First-principles data

Calculations on ZrMo3N4 (P2/m, monoclinic) with WC yield a volume per atom of 10.4 Å^3/atom. Calculations on Na2LiCo3O6 (C2/m, monoclinic) ((001)-plane biaxial strain: +1.5%) with PBE yield a unit-cell parameter a of 13.33 Å, a lattice parameter b of 2.949 Å, a cell length c of 6.005 Å, a density of 4.796 g/cm³, a mean NN distance of 2.022 Å and a min. O–1NN distance of 1.936 Å. Calculations on ZrWN2 (P-6, hexagonal) ((10-10)-plane biaxial strain: -0.5%) with PBE yield a DOS near E_F (about ±0.4 eV) of 0.163 states/eV per atom, an E(ε) − E(0) of 1.072 meV atom⁻¹ and a mean in-plane normal stress in the tension-positive convention of -2.745 GPa. Calculations on Mg2Zn (R32, rhombohedral) with BLYP (remark: doubtful: it includes the strain energy of another functional's geometry) yield an E_f of -0.05 eV/atom. Calculations on ordered PtGe0.5Si0.5 (P2_1/c, monoclinic) with r2SCAN yield a DOS near E_F (about ±0.4 eV) of 0.254 states/eV per atom. Calculations on B2 AlCo with SevenNet-0 (machine-learned potential) (remark: without LO-TO splitting) yield a highest optical phonon frequency at Γ of 247 cm⁻¹. Calculations on Al2SbP (R3m) (Pm order with 50% unlike pairs) with MACE-MPA-0 (machine-learned potential) yield a volume per atom of 24.7 Å^3/atom. Calculations on 4H-SiC (pressure: 10 GPa) with CHGNet 0.3.0 (machine-learned potential) yield a volume per atom of 10.0 Å^3/atom. Experimentally, SiC (51-layer polytype, R3m) at ambient pressure has a volume of 10.34 Å³/atom (diffraction). With PBE, we obtain for TiWCN (Pmm2, orthorhombic) a density of 10.34 g/cm³, a mean NN distance of 2.161 Å, a unit-cell parameter a of 2.796 Å, a lattice parameter b of 2.914 Å, a cell length c of 5.080 Å and an average Ti-site bond length (6 nearest neighbors) of 2.208 Å. With PBE, we obtain for ordered Cd0.5Mg0.5 (P-6m2, hexagonal) a DOS near E_F (about ±0.2 eV) of 0.328 states/eV per atom, a VRH shear modulus G of 14.63 GPa, an isotropic Young's modulus in the Voigt–Reuss–Hill (VRH) scheme of 39.30 GPa, an elastic constant C11 of 54.56 GPa, an elastic constant C12 of 33.31 GPa and an elastic constant C13 of 30.91 GPa. Calculations on VS2 (Pa-3) (+2% biaxial strain in the (001) plane, other dimensions held) with PBEsol (remark: doubtful) yield a DOS near E_F (about ±0.4 eV) of 0.937 states/eV per atom, a near-E_F spin polarization of 52.98 % and an E(ε) − E(0) of 10.58 meV atom⁻¹. With LAK, we obtain for Chevrel phase LuMo6S8 (remark: doubtful: it includes the strain energy of another functional's geometry) an E_f of -0.98 eV/atom. With GLLB-SC, we obtain for GaN (P6_3/mmc, hexagonal) (pressure: 4.5 GPa) a computed smallest direct gap of 2.820 eV. Experimentally, GaN (hexagonal, P63mc) at ambient pressure has a band gap of 3.4 eV. Calculations on ordered NbAs0.25P0.75 (Pmm2, orthorhombic) (uniaxial strain ∥ [010]: -0.75%) with PBEsol yield a volume per atom of 15.9 Å^3/atom. Calculations on YSc2GaN4 (C2/m, monoclinic) with PBEsol yield a hole eff. mass (directional harmonic avg.) of 0.428 m_e. Calculations on Zn2As2O7 (C2/m, monoclinic) with PBEsol yield a volume per atom of 11.9 Å^3/atom. In the lab, Zn2As2O7 (C2/c) shows a volume of 12.13 Å³/atom (240 K, diffraction). With PBE, we obtain for Au5Ag3Sn8 (P-3m1, trigonal) a DOS near E_F (about ±0.4 eV) of 0.355 states/eV per atom. With PBEsol, we obtain for CsMnF3 (Pm-3m, cubic) (using the RbMnF3 cell parameters) a θ_D from elastic constants of 352.3 K. With rigid-ion Morse (force field), we obtain for ZnSiO3 (C2/m, monoclinic) (uniaxial strain ∥ [010]: -1.5%) (remark: doubtful: it relaxed to a cell whose proportions differ from the given one's by over 8%) a volume per atom of 10.8 Å^3/atom. Measurements on unstrained ZnSiO3 (C2/c) find a volume of 11.05 Å³/atom (diffraction). With HSE06, we obtain for Cu2GaAlO4 (P-3m1, trigonal) a computed smallest direct gap of 4.095 eV. Calculations on Mg7ZnO8 (Cmmm) (-1.5% uniaxial strain along [100]) with PBE yield an electron effective mass m* of 0.35 m_e. Calculations on LiAuF6 (R-3, rhombohedral) ((0001)-plane biaxial strain: -0.8%) with r2SCAN yield a lowest optical-branch frequency at the BZ center (negative for an imaginary mode) of 127.9 cm⁻¹. With PBEsol, we obtain for HT-LiCoO2 an elastic constant C33 of 223.2 GPa, an elastic constant C44 of 59.99 GPa, a Voigt-Reuss-Hill Poisson ratio ν_VRH of 0.260, a longitudinal wave speed c_L in a polycrystal of 7.354 km s⁻¹, a speed of sound (shear waves, polycrystal) of 4.188 km s⁻¹ and a θ_D from elastic constants of 695.9 K. When LiCoO2 (R-3m) is measured, the Poisson's ratio is 0.24 (pulse-echo ultrasound), the longitudinal speed of sound is 6.96 km/s (roughly, at 95% of full density, by pulse-echo ultrasound, on a textured polycrystal) and the transverse speed of sound is 4.09 km/s (roughly, at 95% of full density, by pulse-echo ultrasound, on a textured polycrystal). Calculations on BaAlS2F (P4/mmm, tetragonal) with PBEsol yield a volume per atom of 18.7 Å^3/atom.